Computed values

Within MS2, MgHg₃Te₄ in #38 (remark: doubtful: it includes the strain energy of another functional's geometry) is found to have a ΔH_f of -0.35 eV/atom.
Within LDA, Sc₃Ru₂Pt in #123 (remark: doubtful: it includes the strain energy of another functional's geometry) is found to have a ΔH_f of -0.81 eV/atom.
Ga₅Al₃Te₃Se₅ in #156 (at p = 2 GPa) was studied in HSE06+D3, where its V/N equals 25.4 Å3/atom.
Within r²SCAN, MgIn₂HfO₆ in #148 (in the MgLa₂HfO₆ lattice) is found to have a ⟨d_NN⟩ of 2.116 Å and a mean distance between the indium site and the 3 closest atoms of 2.136 Å.
Within HSEsol, LiYbO2 in R-3m (remark: 4f levels left out) is found to have a calculated band gap E_g of 6.21 eV.
lead zirconium oxide in #38 (under uniaxial strain of +1.5% in the [001] direction) was studied in r2SCAN+SOC, where its calculated lowest direct bandgap equals 3.153 eV.
When unstrained MoTe2 (2H, P63/mmc) is measured, the band gap is 1.0 eV. Within rVV10, 2H-molybdenum(IV) telluride in #194 (+1.5% shear deformation between [11-20] and [0001]) is found to have a calculated band gap E_g of 0.68 eV.
VNi₇ in #225 (+3% isotropic strain within the (001) plane) was studied in PET-OMat-S (machine-learned potential), where its E_strain equals 12.75 meV per atom and its average of the two in-plane principal stresses (tension taken as positive) equals 5.791 GPa.
CoAl₂SO₈ in #65 was studied in HSEsol, where its largest on-site spin moment equals 0.865 μB.
VPt₄Se₈Te₂ in #156 was studied in rVV10 (remark: without LO-TO splitting), where its highest Γ-point phonon frequency equals 222 cm⁻¹.
Nb₂Pd₄InGa in #47 was studied in SevenNet-l3i5 (machine-learned potential), where its G_Hill equals 23.89 GPa, its E_Hill equals 68.21 GPa, its Poisson's ratio from the Hill-averaged bulk and shear moduli equals 0.427, its longitudinal sound velocity v_l (polycrystalline) equals 4.361 km/s, its aggregate shear-wave velocity V_S equals 1.552 km/s and its Debye temperature derived from elastic moduli equals 205.6 K.
C₁₄H₁₄Br₂N₂OZn in #2 was studied in r2SCAN+D3(BJ)-ATM, where its calculated band gap E_g equals 2.15 eV.